Calculated properties

- monoclinic SiGe (Pm), -1% biaxial strain in the (001) plane: DFT (PBE) computed band gap E_g 0.3 eV [experiment: Si0.5Ge0.5 (alloy, amorphous): optical gap 1.45 eV (film, hydrogenated a-Si,Ge:H, about 50 at.% Ge, glow discharge, Tauc plot)]
- K4ZnP2 (R-3m): B3LYP computed band gap E_g 2.1 eV
- inverse perovskite Ba3PbO (Pm-3m): PBE0 computed band gap E_g 0.0 eV
- 1T-SnSe2, +2% biaxial strain in the (0001) plane, other dimensions held: PBE+D3(BJ) computed band gap E_g 0.3 eV [experiment: unstrained SnSe2 (P-3m1): band gap 1.2 eV (300 K, optical absorption)]
- trigonal YLa3O6 (P3m1), +1% biaxial strain in the (0001) plane, other dimensions held: DFT (PBE) computed band gap E_g 3.9 eV
- InGa2AlO6 (Cm), +0.8% biaxial strain in the (001) plane: PBE+D4 computed band gap E_g 1.6 eV
- tetragonal NiFeN (P4/mmm), +1.5% biaxial strain in the (001) plane, other dimensions held: DFT (PBEsol) computed band gap E_g 0.0 eV
- monoclinic Ga4GeTe8 (C2/m): r2SCAN meta-GGA computed band gap E_g 0.0 eV
- GeSc2Se2Te2, nanosheet, -1% biaxial strain in its plane: r2SCAN meta-GGA computed band gap E_g 0.0 eV
- Sr4HgCdGe2 (R-3m), -1% biaxial strain in the (11-20) plane: DFT (PBEsol) computed band gap E_g 0.0 eV
- HfZrO4 (P-4m2), -1% uniaxial strain along [001]: HSE06@PBE computed band gap E_g 6.2 eV
- gamma-CuBr (F-43m): BLYP computed band gap E_g 0.8 eV [experiment: band gap 2.94 eV (298 K)]
- rock-salt VH: AM05 computed band gap E_g 0.0 eV
- trigonal TiZrS3Se (P3m1): HSE06 hybrid DFT computed band gap E_g 0.7 eV
- monoclinic TiZrLaKO6 (P2/m), at 3 GPa: r2SCAN meta-GGA computed band gap E_g 2.6 eV
- alpha-AlH3, -0.75% biaxial strain in the (10-10) plane: HSE06@PBE computed band gap E_g 3.7 eV [experiment: unstrained AlH3 (R-3c): optical gap 3.72 eV (powder, UV-vis diffuse reflectance absorption edge)]
- rhombohedral CdSiO3 (R32): HSE06@PBE computed band gap E_g 3.4 eV [experiment: CdSiO3 (P21/c): band gap 5.1 eV (powder, 10 K, synchrotron UV-VUV luminescence excitation edge)]
- rhombohedral InTe (R3m): HSE06@PBE computed band gap E_g 0.7 eV [experiment: InTe (I4/mcm): band gap 0.22 eV (polycrystal, optical absorption)]
- tetragonal Ba4KSb3O (I4/mcm), +2% uniaxial strain along [001]: PW91 computed band gap E_g 1.1 eV
- In2Ge2O5 (P-3m1), on the lattice of Lu2Ge2O5: HSE06@PBE computed band gap E_g 1.1 eV
- orthorhombic TiHfSrCaO6 (Pmm2): DFT (PBEsol) computed band gap E_g 2.8 eV
- triclinic TaNaOH3 (P-1): WC computed band gap E_g 0.0 eV
- BiSbSeTe2, nanosheet, +1.5% uniaxial strain along a shortest lattice vector: HSE06@PBE computed band gap E_g 1.1 eV
- orthorhombic TaZrHf6N8 (Fmm2), +3% biaxial strain in the (100) plane, other dimensions held: DFT (PBEsol) computed band gap E_g 0.0 eV
- full-Heusler AlFeCo2: DFT (PBEsol) computed band gap E_g 0.0 eV
- trigonal Ti2SeTe3 (P3m1): rev-vdW-DF2 computed band gap E_g 0.0 eV
- Gd3InC (Pm-3m): DFT (PBE) computed band gap E_g 0.0 eV
- trigonal Sr2H3I (P-3m1): HSE06@PBE computed band gap E_g 3.0 eV
- tetragonal TaYO4 (P-4m2), at 3 GPa: GW (G0W0@PBE) computed band gap E_g 3.8 eV [experiment: TaYO4 (phase not stated) at ambient pressure: optical gap 5.2 eV (luminescence excitation spectrum)]
- GeSi5N8 (I-4): HSE06@PBE computed band gap E_g 5.1 eV
- tetragonal Sc6GaC2Bi (P4/mmm), +3% uniaxial strain along [001]: DFT (PBE) computed band gap E_g 0.0 eV
- Ag2Cd (I4/mmm): PBE+D4 computed band gap E_g 0.0 eV